First-principles data

Task: estimate the rev-vdW-DF2 result for CdCl2-type NiI$_{2}$ (remark: not the ground state).
Answer: volume 29 Å³/atom

Task: estimate the SevenNet-0 (machine-learned potential) result for FePdSn$_{3}$Pb in C2.
Answer: volume 21 Å³/atom

Q: What does SevenNet-0 (machine-learned potential) give for In$_{2}$Ga$_{2}$AlAs$_{5}$ in R3m?
A: The volume is 26 Å³/atom.

Task: estimate the GGA-PBEsol result for NaGaGe2O6 in C2/c.
Answer: volume 11 Å³/atom
As measured, it has a volume of 11.46 Å³/atom (293 K, diffraction).